Computed values

Task: estimate the r²SCAN result for Ba2Sr3(BO3)3Cl in C2221.
Answer: calculated minimum vertical gap between the valence and conduction bands 4.64 eV

Task: estimate the HSE06 result for Rb2AgO(NO3) in Pca21.
Answer: calculated minimum vertical gap between the valence and conduction bands 2.19 eV

Q: What does HSE06 give for chalcopyrite MgSiAs2 in I-42d?
A: The calculated minimum vertical gap between the valence and conduction bands is 1.81 eV.
When it is measured, the optical gap is 1.83 eV (at an unstated temperature).

Q: What does r2SCAN+U give for Ba3 Cs23 F48 Gd1 Ni4 in P1?
A: The calculated minimum vertical gap between the valence and conduction bands is 1.32 eV.

Q: What does r2SCAN+U give for FeTiB2O6 in C2/c?
A: The calculated minimum vertical gap between the valence and conduction bands is 0.90 eV.

Q: What does r2SCANh give for Li3Mg3AlP4 in F-43m?
A: The calculated minimum vertical gap between the valence and conduction bands is 2.45 eV, the theoretical density is 1.95 g/cm^3 and the E_hull (compound itself excluded from the hull) is 20 meV atom⁻¹.

Q: What does rev-vdW-DF2 give for C1 F12 Si4 in I23?
A: The calculated minimum vertical gap between the valence and conduction bands is 7.21 eV.

Task: estimate the r2SCAN+rVV10 result for S3 Sb1 Sc1 in Pnma.
Answer: calculated minimum vertical gap between the valence and conduction bands 1.51 eV

Task: estimate the HSE06 result for Sc2S3 in R-3c.
Answer: calculated minimum vertical gap between the valence and conduction bands 2.80 eV
In the lab, Sc2S3 (Fddd) shows a band gap of 2.8 eV.

Q: What does HSE06 give for calcite-type AlBO3?
A: The calculated minimum vertical gap between the valence and conduction bands is 8.06 eV.

Q: What does r²SCAN give for CuSc2O4 in C2/c?
A: The calculated minimum vertical gap between the valence and conduction bands is 1.68 eV.

Task: estimate the HSE06 result for Cl12 Ga3 K1 Te8 in R32.
Answer: calculated minimum vertical gap between the valence and conduction bands 2.09 eV and calculated band gap with SOC 1.80 eV